Task: estimate the rVV10 result for ZrSnO3 (#148).
Answer: directionally averaged hole effective mass (harmonic mean) 0.638 m₀, shear modulus (VRH average) 23.15 GPa, Young's modulus (Voigt–Reuss–Hill average) 58.47 GPa, elastic stiffness c11 154.6 GPa and elastic stiffness c12 54.78 GPa

Q: What does DFT (r2SCAN) give for RhRuTe4 (#14)?
A: The formation energy is -0.40 eV atom⁻¹.

Q: What does HSE12 give for the (11-20) surface of TiVMo2N4 (P-6m2) (7.0 Å film) (remark: doubtful: it includes the strain energy of another functional's geometry)?
A: The specific surface energy is 2.87 J m-2.

Q: What does hybrid DFT (HSE06) give for NbTaLiNaTe4 (#12)?
A: The theoretical energy gap is 0.84 eV.

Task: estimate the PBEsol+SOC result for the (11-20) surface plane of GeS (#160) (t_film = 7.5 Å).
Answer: valence band maximum below the vacuum level 4.88 eV
Experiment gives GeS (orthorhombic layered, Pnma) an ionisation energy of 5.74 eV (XPS).

Task: estimate the DFT (PBEsol) result for the point defect Al(Si) in Rh2SrSiGe (#67) (1/6 substitution).
Answer: substitution energy 0.49 eV

Q: What does mBEEF give for a nanosheet of Sn2TaS4Se2 (#12) (N = 2 layers)?
A: The WF is 5.67 eV.

Q: What does r2SCAN+D3(BJ) give for the neutral point defect Va(Zn) (next to 3 S and 1 Te) in Zn2CdS2Te (#156) (pure-element reservoirs, 24-atom supercell) (remark: doubtful)?
A: The formation energy E_f is 2.97 eV.

Q: What does r2SCAN+SOC give for Ta3NbC4 (Fmm2)?
A: The N(E) within ~0.4 eV of E_F is 0.701 states/eV per atom.

Task: estimate the DFT (PBEsol) result for NiPtFe (#5).
Answer: polycrystalline longitudinal sound velocity 5.038 km/s, isotropic aggregate V_S 2.539 km/s and elastic Debye temperature θ_D 365.8 K

Task: estimate the r2SCAN+rVV10 result for a neutral Mo vacancy (site 3 of 3) in Mo3Rh5 (Amm2) (32-atom cell, Mo-rich).
Answer: formation energy E_f 2.63 eV

Q: What does DFT (PBEsol) give for GaAlIn2Se4 (#1)?
A: The D_calc is 5.175 g cm⁻³, the mean NN distance is 2.568 Å, the unit-cell parameter a is 6.167 Å, the unit-cell edge length b is 6.278 Å, the length of lattice vector c is 6.837 Å and the average nearest-neighbor distance around Al (CN = 4) is 2.415 Å.

Task: estimate the WC result for the neutral point defect Ar(i) in BiIrSc (#216) (supercell of 24 atoms).
Answer: N(E) within ~0.4 eV of E_F 0.744 states/eV per atom

Task: estimate the DFT (r2SCAN) result for Mn2FeInN (P4/mmm).
Answer: unit-cell parameter a 4.118 Å and length of lattice vector c 3.804 Å

Q: What does PBEsol+DMFT give for the (110) surface plane of FeTaZr2 (#99) (t_film = 8.8 Å)?
A: The largest long-lived d-shell local moment in the paramagnetic state is 0.565 μ_B, the max. d-shell μ_inst is 1.880 μ_B and the m*/m_band is 1.336.

Q: What does PET-OMAD-S (machine-learned potential) give for the point defect Ge(Nb) in WC-type NbN (1/18 substitution)?
A: The substitution energy is 4.01 eV.

Q: What does DFT (r2SCAN) give for InAg4 (#166) (remark: doubtful)?
A: The N(E) within ~0.2 eV of E_F is 0.315 states/eV per atom.

Q: What does MACE-MPA-0 (machine-learned potential) give for the point defect Pb(Al) in gamma-AlTi (1/16 substitution)?
A: The substitution energy is 1.35 eV.

Q: What does DFT (r2SCAN) give for the neutral point defect Va(Mo) (site 2 of 2) in RhIrMo2 (#25) (supercell of 32 atoms)?
A: The N(E) within ~0.4 eV of E_F is 0.808 states/eV per atom.

Q: What does HISS give for the (001) surface plane of SnMgSi2O6 (#15) (t_film = 10.3 Å) (remark: doubtful: it includes the strain energy of another functional's geometry)?
A: The specific surface energy is 0.75 J m-2.

Task: estimate the DFT (r2SCAN) result for the (010) surface of CdGeN2 (Pna21) (6.9 Å film).
Answer: electron affinity (EA) 4.49 eV

Q: What does r2SCAN+D3(BJ)-ATM give for the point defect Ge(P) (site 3 of 10) in SrSi7P10 (#1) (1/20 substitution) (remark: doubtful: it includes the strain energy of another functional's geometry)?
A: The substitution energy is 1.53 eV.

Q: What does hybrid DFT (HSE06) give for Al2GaInN4 (#38)?
A: The theoretical largest gap near E_F is 2.895 eV and the theoretical E_gap (HOMO-LUMO) is 2.895 eV.

Q: What does DFT (r2SCAN) give for the (110) surface plane of Ni4CoSc5 (#123) (t_film = 8.8 Å)?
A: The total magnetic moment per atom is 0.03 μB per atom.